Computed values

Cs2LiVO4 in F-43m by HSE06 -> calculated direct gap Eg^dir 5.45 eV
triclinic IrCl2F4 in P-1 by r2SCAN -> calculated direct gap Eg^dir 0.74 eV
monoclinic MgIO4(IO3) in C2 by HSE06 -> calculated direct gap Eg^dir 2.47 eV
tetragonal CaBe2N2 in I4/mcm by r²SCANh -> calculated direct gap Eg^dir 3.74 eV, ρ 2.74 g cm⁻³, energy relative to competing phases -95 meV atom⁻¹
Zn(OH)2 in P21 by HSE06 -> calculated direct gap Eg^dir 4.33 eV
KFeBr3 in Pnma by HSE06 -> calculated direct gap Eg^dir 3.98 eV
Be2CrO4H in R-3m by r²SCAN+rVV10 -> calculated direct gap Eg^dir 3.20 eV
monoclinic Na2(N3)F in C2/m by HSE06 -> calculated direct gap Eg^dir 5.88 eV
RaCd2As2 in P-3m1 by HSE06 -> calculated direct gap Eg^dir 0.71 eV
NeSrTa2O6 in P4/mmm by HSE06 -> calculated direct gap Eg^dir 3.76 eV, ρ 7.56 g cm⁻³, energy relative to competing phases 78 meV atom⁻¹
triclinic Li7Cd4Al2P7 in P1 by HSE06 -> calculated direct gap Eg^dir 2.31 eV
triclinic HfNbI5 in P-1 by HSE06 -> calculated direct gap Eg^dir 1.79 eV
monoclinic Cr2TiO5 in Cc by r²SCAN+rVV10 -> calculated direct gap Eg^dir 1.90 eV
rhombohedral KBe2(BO3)F2 in R32 by HSE06 -> calculated direct gap Eg^dir 8.14 eV [observed: optical gap = 8.43 eV (UV absorption edge)]
CsLuHfO4 in P21/m by HSE06 -> calculated direct gap Eg^dir 5.16 eV
cubic Os2TaIn in Fm-3m by HSE06 -> calculated direct gap Eg^dir 1.01 eV
rhombohedral PbMgP2S6 in R3 by HSE06 -> calculated direct gap Eg^dir 3.60 eV
monoclinic Ga3Te2Se in C2/m by HSE06 -> calculated direct gap Eg^dir 1.83 eV [observed: Ga3Te2Se (alloy, C2/m): band gap = 1.78 eV (nanostructure, room-temperature photoluminescence)]
cubic BaSrTi2O6 in Fm-3m by HSE06 -> calculated direct gap Eg^dir 3.27 eV [observed: BaSrTi2O6 (alloy, Pm-3m): smallest direct gap = 3.96 eV (film, optical transmittance)]
rhombohedral Th3Zr2Pt5Sn5 in R3m by HSE06 -> calculated direct gap Eg^dir 1.25 eV
TaI2Br3 in Pmmn by HSE06 -> calculated direct gap Eg^dir 2.83 eV
triclinic Fe5Ga3O12 in P1 by PBE -> calculated direct gap Eg^dir 0.60 eV
tetragonal ZnBe2MoN4 in I-42m by r²SCANh -> calculated direct gap Eg^dir 3.46 eV, ρ 4.97 g cm⁻³
orthorhombic PbCd2O4 in Pbam by HSE06 -> calculated direct gap Eg^dir 1.26 eV, calculated band gap including spin-orbit coupling 1.16 eV [observed: PbCd2O4 (amorphous): optical gap = 1.8 eV]
rhombohedral Zn3Ni4O8 in R-3m by r²SCAN+U -> calculated direct gap Eg^dir 1.27 eV
Bi2Te3 in Pnma by PBE -> calculated direct gap Eg^dir 0.65 eV [observed: Bi2Te3 (R-3m): smallest direct gap = 0.18 eV]
monoclinic KNH2 in P21/m by HSE06 -> calculated direct gap Eg^dir 3.68 eV
monoclinic CsCuHg2I6 in P21 by r²SCAN+rVV10 -> calculated direct gap Eg^dir 1.17 eV
ilmenite-type MgSnO3 in R-3 by HSE06 -> calculated direct gap Eg^dir 4.77 eV
tetragonal KAgSe in P4/nmm by HSEsol -> calculated direct gap Eg^dir 1.30 eV, ρ 4.96 g cm⁻³ [observed: density = 4.84 g/cm³ (PbFCl type, X-ray density, X-ray diffraction)]
orthorhombic Zr2Sn2Se5S in Pmn21 by HSE06+D3 -> calculated direct gap Eg^dir 1.08 eV, ρ 5.64 g cm⁻³, energy relative to competing phases 27 meV atom⁻¹
monoclinic KAsSe2 in Cc by HSE06 -> calculated direct gap Eg^dir 2.53 eV